How well do first-principles methods describe Li2ZnGeSe4 (Pc)?

### Volume
| source | value | notes |
|---|---|---|
| DFT-PBEsol | 23.03 Å³/atom | calculated |
| optB88-vdW | 23.9 Å³/atom | calculated |
| PET-MAD-S 1.6 (machine-learned potential) | 23.51 Å³/atom | calculated |
| HSEsol | 22.85 Å³/atom | calculated |
| r2SCAN+rVV10 | 23.05 Å³/atom | calculated |
| DFT-r2SCAN | 23.45 Å³/atom | calculated |
| experiment | 23.15 Å³/atom | 296 K, diffraction |

### Density
| source | value | notes |
|---|---|---|
| DFT-PBEsol | 4.216 g/cm³ | calculated |
| r2SCAN+rVV10 | 4.21 g/cm³ | calculated |
| DFT-r2SCAN | 4.14 g/cm³ | calculated |
| HSEsol | 4.25 g/cm³ | calculated |
| experiment | 4.193 g/cm³ | monoclinic, calculated from X-ray cell |

### Band gap
| source | value | notes |
|---|---|---|
| TASK | 2.90 eV | calculated |
| r2SCAN+rVV10 | 2.27 eV | calculated |
| DFT-PBEsol | 1.81 eV | calculated |
| r2SCAN50 | 5.21 eV | calculated |
| optB88-vdW | 1.65 eV | calculated |
| vdW-DF3-opt2 | 1.83 eV | calculated |
| DFT-r2SCAN | 2.30 eV | calculated |
| HSEsol | 2.86 eV | calculated |
| an optimally tuned hybrid with spin-orbit coupling | 3.39 eV | calculated |
| DFT-HSE06 | 2.86 eV | calculated |
| experiment | 1.86 eV | monoclinic |
| experiment | 2.5 eV | powder, diffuse reflectance |